Simulation summary

G0W0 from r²SCAN gives Ba3Al3N5 (space group P-1) a one-shot GW band gap of 3.04 eV.
G0W0 from r²SCAN gives Hg3ZnS4 (space group P-43m) a one-shot GW band gap of 0.93 eV.
G0W0 from r²SCAN gives Ba3O8V2 (space group #166) a one-shot GW band gap of 6.15 eV. In the lab, Ba3O8V2 (R-3m) shows a band gap of 3.8 eV (powder, diffuse reflectance).
G0W0 from r²SCAN gives beta-Al2O4Sr (space group #182) a one-shot GW band gap of 6.44 eV. When Al2O4Sr (P21) is measured, the optical gap is 6.5 eV (onset of fundamental absorption in VUV spectra).
G0W0 from r²SCAN gives GeLiNO (space group #29) a one-shot GW band gap of 5.89 eV.
G0W0 from r²SCAN predicts that SbS2 (space group C2/m) has a one-shot GW band gap of 1.64 eV.
G0W0 from r²SCAN gives AgAl3Cs2F12 (space group #166) (atoms: as cut) a one-shot GW band gap of 7.97 eV.
G0W0 from r²SCAN gives BeN4Si2Zn (space group #82) a one-shot GW band gap of 5.47 eV.